{"formula": "Sc3AgO", "sg": "Imma", "case": "temperature: 300", "xc": "r²SCAN", "remark": "without scattering by electrons; metallic, and in good metals electrons carry most of the heat; the lattice part leaves out scattering by electrons, so may be too high", "phonon thermal conductivity κ_ph in the direction where it is highest, from the Boltzmann equation with r2SCAN at room temperature [W/(m K)]": 7.48, "Tr(κ_L)/3 of the isotopically pure material at room temperature (BTE, r2SCAN functional) [W/(m K)]": 6.77, "κ_ph,a (300 K, r2SCAN BTE) [W/(m K)]": 7.48, "lattice thermal conductivity along the b axis at room temperature (BTE, r2SCAN) [W/(m K)]": 6.33, "lattice contribution to the c-axis thermal conductivity at room temperature from Boltzmann transport theory at the r2SCAN level [W/(m K)]": 6.45}
{"formula": "CuGeAsTe", "sg": "I212121", "case": "temperature: 300", "xc": "r2SCAN+rVV10", "remark": "without scattering by electrons", "phonon thermal conductivity κ_ph in the direction where it is highest, from the Boltzmann equation with r2SCAN at room temperature [W/(m K)]": 10.20, "Tr(κ_L)/3 of the isotopically pure material at room temperature (BTE, r2SCAN functional) [W/(m K)]": 9.69, "κ_ph,a (300 K, r2SCAN BTE) [W/(m K)]": 10.20, "lattice thermal conductivity along the b axis at room temperature (BTE, r2SCAN) [W/(m K)]": 9.68, "lattice contribution to the c-axis thermal conductivity at room temperature from Boltzmann transport theory at the r2SCAN level [W/(m K)]": 8.63}
{"formula": "ZnCdMg2Se4", "sg": "I-42m, No. 121", "xc": "r²SCAN", "phonon thermal conductivity κ_ph in the direction where it is highest, from the Boltzmann equation with r2SCAN at room temperature [W/(m K)]": 8.10}
{"formula": "AgZnInSe3", "sg": "C2221", "case": "temperature: 300", "xc": "r2SCAN+rVV10", "phonon thermal conductivity κ_ph in the direction where it is highest, from the Boltzmann equation with r2SCAN at room temperature [W/(m K)]": 1.01, "Tr(κ_L)/3 of the isotopically pure material at room temperature (BTE, r2SCAN functional) [W/(m K)]": 0.88, "four-phonon contribution to the total scattering rate of heat-carrying phonons at room temperature (BTE, r2SCAN) [%]": 36.9, "phonon mean free path at 50% cumulative lattice thermal conductivity at room temperature (BTE, r2SCAN) [nm]": 6.4, "κ_ph,a (300 K, r2SCAN BTE) [W/(m K)]": 0.73, "lattice thermal conductivity along the b axis at room temperature (BTE, r2SCAN) [W/(m K)]": 0.89}
{"formula": "SnGa5Sb3Te", "sg": "P1, No. 1", "xc": "r2SCAN+rVV10", "phonon thermal conductivity κ_ph in the direction where it is highest, from the Boltzmann equation with r2SCAN at room temperature [W/(m K)]": 14.22}
{"formula": "Sr4NaB3N6", "sg": "Im-3m, No. 229", "xc": "r²SCAN", "phonon thermal conductivity κ_ph in the direction where it is highest, from the Boltzmann equation with r2SCAN at room temperature [W/(m K)]": 3.87}
{"formula": "Mg2GeSiN4", "sg": "Pmn2_1, No. 31", "xc": "r²SCAN", "phonon thermal conductivity κ_ph in the direction where it is highest, from the Boltzmann equation with r2SCAN at room temperature [W/(m K)]": 74.91}
{"formula": "TaSbO4", "sg": "P-1, No. 2", "xc": "r²SCAN", "phonon thermal conductivity κ_ph in the direction where it is highest, from the Boltzmann equation with r2SCAN at room temperature [W/(m K)]": 2.27}
{"formula": "2H-CuAlO2", "sg": "P63/mmc", "xc": "r²SCAN", "phonon thermal conductivity κ_ph in the direction where it is highest, from the Boltzmann equation with r2SCAN at room temperature [W/(m K)]": 80.00, "r2SCAN gain in phonon thermal conductivity at room temperature with all elements monoisotopic [%]": 1.53}
{"formula": "rhombohedral bismuth telluride", "sg": "R-3m, No. 166", "case": "temperature: 300", "experimental value": "thermal conductivity 1.65 W/(m K) (in the basal plane, 300 K, less the electrons' part, lattice part)", "xc": "r2SCAN+rVV10", "phonon thermal conductivity κ_ph in the direction where it is highest, from the Boltzmann equation with r2SCAN at room temperature [W/(m K)]": 2.21, "Tr(κ_L)/3 of the isotopically pure material at room temperature (BTE, r2SCAN functional) [W/(m K)]": 1.73, "four-phonon contribution to the total scattering rate of heat-carrying phonons at room temperature (BTE, r2SCAN) [%]": 8.9, "phonon mean free path at 50% cumulative lattice thermal conductivity at room temperature (BTE, r2SCAN) [nm]": 23.9, "κ_ph,a (300 K, r2SCAN BTE) [W/(m K)]": 2.21, "lattice thermal conductivity along the b axis at room temperature (BTE, r2SCAN) [W/(m K)]": 2.21}
{"formula": "NaGe3SbTe5", "sg": "R3m", "xc": "r2SCAN+rVV10", "phonon thermal conductivity κ_ph in the direction where it is highest, from the Boltzmann equation with r2SCAN at room temperature [W/(m K)]": 1.27}
{"formula": "Mg2SrP2", "sg": "P-3m1, No. 164", "xc": "r²SCAN", "phonon thermal conductivity κ_ph in the direction where it is highest, from the Boltzmann equation with r2SCAN at room temperature [W/(m K)]": 8.01}
{"formula": "ordered Sc0.125Al0.875N", "sg": "Cm, No. 8", "xc": "r²SCAN", "phonon thermal conductivity κ_ph in the direction where it is highest, from the Boltzmann equation with r2SCAN at room temperature [W/(m K)]": 105.32}
{"formula": "Al2SiTe", "sg": "Pna2_1, No. 33", "case": "temperature: 300", "xc": "r²SCAN", "phonon thermal conductivity κ_ph in the direction where it is highest, from the Boltzmann equation with r2SCAN at room temperature [W/(m K)]": 12.53, "Tr(κ_L)/3 of the isotopically pure material at room temperature (BTE, r2SCAN functional) [W/(m K)]": 12.26, "four-phonon contribution to the total scattering rate of heat-carrying phonons at room temperature (BTE, r2SCAN) [%]": 6.5, "phonon mean free path at 50% cumulative lattice thermal conductivity at room temperature (BTE, r2SCAN) [nm]": 166.0, "κ_ph,a (300 K, r2SCAN BTE) [W/(m K)]": 11.26, "lattice thermal conductivity along the b axis at room temperature (BTE, r2SCAN) [W/(m K)]": 12.53}
{"formula": "MoZnSr2O6", "sg": "P2_1/c, No. 14", "xc": "r²SCAN", "phonon thermal conductivity κ_ph in the direction where it is highest, from the Boltzmann equation with r2SCAN at room temperature [W/(m K)]": 2.36}
{"formula": "layered lithium trititanate", "xc": "r²SCAN", "phonon thermal conductivity κ_ph in the direction where it is highest, from the Boltzmann equation with r2SCAN at room temperature [W/(m K)]": 6.85}
{"formula": "half-Heusler GaLiSi", "xc": "r²SCAN", "phonon thermal conductivity κ_ph in the direction where it is highest, from the Boltzmann equation with r2SCAN at room temperature [W/(m K)]": 12.06}
{"formula": "TiHf2O6", "sg": "C2/c, No. 15", "case": "temperature: 300", "xc": "r²SCAN", "phonon thermal conductivity κ_ph in the direction where it is highest, from the Boltzmann equation with r2SCAN at room temperature [W/(m K)]": 5.80, "Tr(κ_L)/3 of the isotopically pure material at room temperature (BTE, r2SCAN functional) [W/(m K)]": 4.98, "four-phonon contribution to the total scattering rate of heat-carrying phonons at room temperature (BTE, r2SCAN) [%]": 3.7, "phonon mean free path at 50% cumulative lattice thermal conductivity at room temperature (BTE, r2SCAN) [nm]": 17.6, "κ_ph,a (300 K, r2SCAN BTE) [W/(m K)]": 4.45, "lattice thermal conductivity along the b axis at room temperature (BTE, r2SCAN) [W/(m K)]": 4.78}
{"formula": "spinel magnesium cobaltite", "xc": "r²SCAN", "phonon thermal conductivity κ_ph in the direction where it is highest, from the Boltzmann equation with r2SCAN at room temperature [W/(m K)]": 64.22}
{"formula": "hexagonal GaInO3", "sg": "P6_3/mmc, No. 194", "xc": "r²SCAN", "phonon thermal conductivity κ_ph in the direction where it is highest, from the Boltzmann equation with r2SCAN at room temperature [W/(m K)]": 23.91}
{"formula": "InSb3Te6", "sg": "P2_1/m, No. 11", "xc": "r2SCAN+rVV10", "phonon thermal conductivity κ_ph in the direction where it is highest, from the Boltzmann equation with r2SCAN at room temperature [W/(m K)]": 1.00}
{"formula": "Mg2Sn2SbP3", "sg": "C2", "xc": "r2SCAN+rVV10", "phonon thermal conductivity κ_ph in the direction where it is highest, from the Boltzmann equation with r2SCAN at room temperature [W/(m K)]": 11.65}
{"formula": "AlInCd3O6", "sg": "R3m, No. 160", "xc": "r²SCAN", "phonon thermal conductivity κ_ph in the direction where it is highest, from the Boltzmann equation with r2SCAN at room temperature [W/(m K)]": 8.48}
{"formula": "Ta3AuO8", "sg": "Ibam, No. 72", "xc": "r²SCAN", "phonon thermal conductivity κ_ph in the direction where it is highest, from the Boltzmann equation with r2SCAN at room temperature [W/(m K)]": 2.68}